We ran PET-OMat-S (machine-learned potential) on HfFe5 (F-43m) (+1.2% axial strain in the [110] direction) and found that its lowest optical phonon frequency at Γ (imaginary shown as negative) is 140.0 cm^-1.
When In3GaAlP5 (R3m) (on the lattice of In3GaAlAs5) is calculated with PBEsol (remark: without LO-TO splitting), the top zone-centre optical mode is 387 cm^-1.
When Mo3S2SeTe3 (Cm) is calculated with rVV10, the hole effective mass (harmonic mean over directions) is 1.168 m_0, the Hill-averaged shear modulus GH is 21.14 GPa, the Hill-averaged Young's modulus is 55.10 GPa and the νH is 0.303.
We ran sX-LDA on Sr2Mn2OTe2F2 (I4/mmm) (-0.5% uniaxial strain along [110]) and found that its calculated VBM–CBM gap is 2.76 eV.
We ran HSE12 on SrMg4 (I4/m) and found that its volume is 28.3 Å³ per atom. When SrMg4 (P63/mmc) is measured, the volume is 30.15 Å³/atom (diffraction).
We ran HSE06 on LaNbSi3 (P6_3/mmc) (remark: doubtful: it includes the strain energy of another functional's geometry) and found that its enthalpy of formation is -0.71 eV atom⁻¹.
We ran r2SCAN on Sc4GaN5 (Immm) and found that its enthalpy of formation is -1.76 eV atom⁻¹.
When Be2Cd2STe3 (P-4m2) (cell parameters taken from Be2Zn2STe3) is calculated with HSE06, the calculated VBM–CBM gap is 1.81 eV.
When RbKNaSb (F-43m) is calculated with SCAN+rVV10, the volume is 33.6 Å³ per atom.
We ran HSE06 on MoCu2Al (Cmmm) and found that its D(E) averaged from about 0.4 eV below to about 0.4 eV above EF is 0.219 states/eV per atom.
We ran B1WC on Pb7HgTe8 (Pmmm) and found that its calculated smallest direct gap is 1.163 eV.
When ScAlN2 (P3m1) (at 5 GPa) is calculated with evGW0@r2SCAN, the calculated smallest direct gap is 4.956 eV.
When RaAlInTe4 (I222) (+1.2% axial strain in the [100] direction) is calculated with PET-MAD-S 1.6 (machine-learned potential), the volume is 39.5 Å³ per atom.
When La6Cu3Ni (Amm2) (-0.5% axial strain in the [010] direction) is calculated with r2SCAN (remark: without LO-TO splitting), the top zone-centre optical mode is 121 cm^-1.
When V2Pd (Fd-3m) is calculated with WC, the D(E) averaged from about 0.2 eV below to about 0.2 eV above EF is 1.125 states/eV per atom.
We ran HSE03 on ZrTiZn2Si4 (P4mm) and found that its D(E) averaged from about 0.2 eV below to about 0.2 eV above EF is 0.305 states/eV per atom.
We ran PET-MAD-S 1.6 (machine-learned potential) on Mg4LaAl3 (P4/mmm) (remark: without LO-TO splitting) and found that its top zone-centre optical mode is 399 cm^-1.
We ran r2SCAN on Ru2PtNi (Cmmm) (+0.8% (100) biaxial strain) and found that its λep is 0.731 and its electronic mean free path at T = 300 K is 3.153 nm.
When TaRu2Co (P4/mmm) is calculated with PBEsol+DMFT, the largest paramagnetic-state d-shell local moment at long times is 0.311 Bohr magnetons, the largest equal-time local magnetic moment of any d shell is 1.525 Bohr magnetons and the mass enhancement m*/m is 1.343.
When Cs2AuCl (Fm-3m) is calculated with PBEsol, the static dielectric constant ε0 is 9.6.
When Ga2AlN3 (P3m1) (external pressure of 5 GPa) is calculated with PBEsol, the lowest optical phonon frequency at Γ (imaginary shown as negative) is 119.2 cm^-1, the κl,avg (300 K) is 147.8 W/(m K), the lattice thermal conductivity κ⊥ (normal to c) at 300 K is 166.2 W/(m K), the lattice contribution to the c-axis thermal conductivity at 300 K is 111.0 W/(m K) and the κl,avg (300 K, no isotope scattering) is 165.7 W/(m K).
We ran r2SCAN on TlBiSe2 (thallium bismuth selenide) (R3m) and found that its enthalpy of formation is -0.49 eV atom⁻¹.
When Ti2W7 (P-3m1) is calculated with EAM (force field) (remark: without LO-TO splitting), the top zone-centre optical mode is 290 cm^-1.
We ran r2SCAN on ZnSnSSe (R-3m) and found that its calculated VBM–CBM gap is 0.00 eV.
We ran PBEsol on MgBe2Zn2Se5 (R3m) and found that its elastic tensor component C13 is 38.37 GPa, its elastic tensor component C33 is 134.5 GPa, its elastic tensor component C44 is 20.36 GPa, its νH is 0.313, its longitudinal sound velocity vl (polycrystalline) is 4.732 km/s and its polycrystalline transverse sound velocity is 2.469 km/s.
We ran MS2 on PbCdSnS3 (P3m1) ((0001) plane strained biaxially by +1.5%, remaining dimensions unchanged) and found that its calculated smallest direct gap is 0.609 eV.
We ran PBEsol on Zn2Al (Fm-3m) and found that its volume is 17.5 Å³ per atom.
When Hf3Bi2 (R-3m) is calculated with r2SCAN+rVV10, the volume is 24.7 Å³ per atom.
We ran PET-OMat-S (machine-learned potential) on LaZrC (Pmmn) and found that its lowest optical phonon frequency at Γ (imaginary shown as negative) is 81.74 cm^-1.
We ran r2SCAN+rVV10 on LiMn3S4F2 (P-3m1) (-2% axial strain in the [11-20] direction) and found that its D(E) averaged from about 0.2 eV below to about 0.2 eV above EF is 0.256 states/eV per atom, its electron spin polarization in an energy window around EF is 89.72 %, its highest spin magnetic moment among all atomic sites is 4.144 Bohr magnetons, its strain energy is 1.772 meV atom⁻¹ and its applied uniaxial stress (σ > 0 for tension) is -1.918 GPa.
We ran PBEsol on Ba3SrC8 (C2) and found that its volume is 21.6 Å³ per atom.
When Mg3Zn4O7 (R3m) is calculated with optB88-vdW (remark: doubtful: it includes the strain energy of another functional's geometry), the enthalpy of formation is -2.22 eV atom⁻¹.